First-principles data

pilsenite (Bi$_4$Te$_3$) by GFN1-xTB (tight binding) => V/N 31.4 Å³/atom [experiment: volume 34.22 Å³/atom (diffraction)]
CaRu2Zn2B (P4/mmm) by r²SCAN => lattice parameter a 4.189 angstrom, lattice parameter c 5.393 angstrom, ρ 6.735 g/cc, mean nearest-neighbor separation 2.337 angstrom
WC-type zirconium monotelluride by N12-SX => D(E) averaged from about 0.2 eV below to about 0.2 eV above E$_F$ 0.066 states/eV per atom
Zn$_4$OTe$_3$ (P$\bar{4}$3m) by MS2 => D(E) averaged from about 0.4 eV below to about 0.4 eV above E$_F$ 0.302 states/eV per atom
TiTaCSe$_2$ (P3m1) by rVV10 => V/N 17.4 Å³/atom
Be$_2$Al$_2$Si$_2$P$_5$N (P1), -3.6% strain applied along the [100] axis by r²SCAN => V/N 15.6 Å³/atom
La2ZrInO (P4/mmm) by GGA-PBEsol => V/N 22.8 Å³/atom
ScInN$_2$ (R$\bar{3}$m), ε$_{biax}$ = -1.5% in the (0001) plane by TASK => theoretical VBM–CBM gap 1.80 eV